Simulation summary

Compound & Space group & System & Theory & Remark & Result & lab value \\
\hline
Sc$_{3}$PtGa$_{2}$Al$_{3}$(10$\bar{1}$0) surface & P$\bar{6}$2m, No. 189 & thickness t = 17.3 Å & PBEsol & - & density of states within about 0.2 eV of the Fermi level 0.495 states/eV per atom & - \\
PbRuTeO$_{6}$ & P312, No. 149 & - & MACE-MPA-0 (machine-learned potential) & - & formation energy -1.24 eV per atom & - \\
Hf$_{2}$ZrO(110) surface & Pnna, No. 52 & thickness t = 9.4 Å & HSE06 & doubtful: it includes the strain energy of another functional's geometry & surface energy 2.22 J/m² & - \\
K9Ba9Sb8Te & P1 & middle pair & HSE06 & doubtful: it includes the strain energy of another functional's geometry & interaction energy of the pair (negative for attraction) 0.084 eV & - \\
CaPd$_{2}$Au$_{4}$ & I4/mmm, No. 139 & Zn$_{\mathrm{Au}}$, substituted fraction x = 1/16 & r2SCAN & - & substitution energy -0.34 eV & - \\
RuRh$_{2}$Pt & I$\bar{4}$m2, No. 119 & neutral Pt$_{\mathrm{Rh}}$ (site 1 of 2), 32-atom simulation cell, with respect to the elemental phases & r2SCAN+SOC & doubtful: it includes the strain energy of another functional's geometry & formation energy -0.05 eV & - \\
Eu2O2S & P-3m1 & (10-11) surface, 5.9 Å film & HISS & - & largest spin moment on one atom 5.945 μB & - \\
Sr2Pt2In & C2/c & (100) surface, 9.9 Å film & r2SCAN+D3(BJ)-ATM & - & work function 2.76 eV & - \\
SrNiSnPb$_{2}$ & I4mm, No. 107 & - & r2SCAN+rVV10 & - & computed band gap 0.00 eV & - \\
HInO$_{2}$ & P2$_{1}$3, No. 198 & Cd$_{\mathrm{In}}$, substituted fraction x = 1/8 & PET-OMat-S (machine-learned potential) & - & substitution energy 2.11 eV & - \\
Cs2NaFeCl6 double perovskite & Fm-3m & (110) surface, 14.5 Å film & HISS & - & computed band gap 3.56 eV & bulk Cs2NaFeCl6 (Fm-3m): band gap 2.07 eV \\
MgPt$_{3}$Ga$_{3}$ & R$\bar{3}$, No. 148 & - & HISS & - & density of states within about 0.4 eV of the Fermi level 0.205 states/eV per atom & - \\
LaAlGe & - & (110)-oriented film, thickness ~8 Å, Ga replacing the outermost Al atoms & PBEsol & - & mean distance to the nearest neighbour 2.676 Å; height between the outermost atoms 6.008 Å; distance from a replaced site to the nearest atom of the rest of the film 2.508 Å & - \\
MoGaO4 & I41md & (110) surface, 4.6 Å film & PBEsol & - & surface energy 0.88 J/m² & - \\
In$_{2}$GeSTe$_{2}$(100) surface & I4mm, No. 107 & thickness t = 8.4 Å & r2SCAN & doubtful: the gap is so narrow that the bands may be crossed or inverted & computed smallest direct gap 0.565 eV & - \\
Sr$_{2}$PtNi$_{3}$Sb$_{4}$ & P$\bar{4}$m2, No. 115 & neutral v$_{\mathrm{Sb}}$ (site 1 of 3), 30-atom simulation cell, with respect to the elemental phases & r2SCAN & - & formation energy 1.47 eV & - \\
InAl$_{5}$As$_{6}$ & C2, No. 5 & Ga$_{\mathrm{In}}$, substituted fraction x = 1/4 & HSE06 & doubtful: it includes the strain energy of another functional's geometry & substitution energy -0.22 eV & - \\
AgF$_{2}$H(11$\bar{2}$0) surface & R$\bar{3}$m, No. 166 & thickness t = 3.7 Å & HSE06@PBE & - & electron affinity 3.51 eV & - \\
H4CuBO4Cl & P4/n & Ge substituting for B, 1 in 4 & PBEsol & - & substitution energy 2.61 eV & - \\
BaCa$_{3}$Se$_{4}$ & P6$_{3}$/mmc, No. 194 & neutral v$_{\mathrm{Se}}$ (next to 3 Ba and 3 Ca), 48-atom simulation cell, with respect to the elemental phases & SevenNet-l3i5 (machine-learned potential) & - & formation energy 3.28 eV & - \\
ScCu$_{2}$Zn$_{10}$ & P$\bar{1}$, No. 2 & neutral C$_{\mathrm{i}}$, 26-atom simulation cell, with respect to the elemental phases & LDA & doubtful: it includes the strain energy of another functional's geometry & formation energy 1.84 eV & - \\
RuIr$_{2}$Co$_{2}$ & - & (0001)-oriented film, roughly 10 angstroms thick, using the ordered phase's crystallographic axes, outermost iridium atoms replaced by silver & PBEsol+SOC & - & density of states within about 0.2 eV of the Fermi level 1.019 states/eV per atom; largest spin moment on one atom 1.199 μB; largest orbital moment on one atom, in size 0.076 μB & - \\
W$_{3}$MoSi$_{8}$ & P4/mmm, No. 123 & neutral Mo$_{\mathrm{W}}$ (site 2 of 2), 48-atom simulation cell, with respect to the elemental phases & BEEF-vdW & doubtful: it includes the strain energy of another functional's geometry & formation energy -0.49 eV & - \\
Ca2AgCu4As3 & C222 & Te substituting for As (4-fold site), 1 in 9 & r2SCAN & - & lattice constant a 5.863 Å; lattice constant b 5.852 Å; lattice constant c 10.47 Å; mean distance from the doped site to its 4 nearest neighbours 2.730 Å; change in volume per atom 1.940 % & - \\
CoCu$_{5}$Al(100) surface & I4mm, No. 107 & thickness t = 6.5 Å & r2SCAN & - & surface energy 1.73 J/m² & - \\
RbInMo$_{2}$O$_{8}$ & P$\bar{3}$m1, No. 164 & F$_{\mathrm{O}}$ (1-fold site), substituted fraction x = 1/24 & r2SCAN & doubtful: differences from other cells or methods may come from unequal k-meshes, smearings or other settings & largest spin moment on one atom 0.436 μB & - \\
BaCa$_{4}$Zn(110) surface & P4/mmm, No. 123 & thickness t = 8.1 Å & LDA & doubtful: it includes the strain energy of another functional's geometry & surface energy 0.53 J/m² & - \\
NbWCo$_{4}$ & P$\bar{3}$m1, No. 164 & neutral W$_{\mathrm{Nb}}$, simulation box of 36 atoms & r2SCAN & - & mean outward shift of the defect site's first shell of neighbours -0.018 Å; largest shift of a host atom 0.044 Å & - \\
Ca$_{2}$TiO$_{4}$ & Fddd, No. 70 & neutral v$_{\mathrm{Ca}}$, 28-atom simulation cell, with respect to the elemental phases & HSE06 & doubtful: it includes the strain energy of another functional's geometry & formation energy 10.56 eV & - \\
Sr$_{2}$Ti$_{2}$AsSbOF$_{2}$ & I4mm, No. 107 & N$_{\mathrm{O}}$, substituted fraction x = 1/4 & r2SCAN & - & substitution energy 2.34 eV & - \\
Mg$_{3}$TiZn$_{8}$ & P3m1, No. 156 & Cd$_{\mathrm{Mg}}$ (next to 4 Mg and 12 Zn), substituted fraction x = 1/9 & r2SCAN+SOC & - & density of states within about 0.4 eV of the Fermi level 0.467 states/eV per atom & - \\
Ti$_{4}$CrPd$_{3}$(110) surface & P4/mmm, No. 123 & thickness t = 6.2 Å & PBEsol & - & work function 4.32 eV & - \\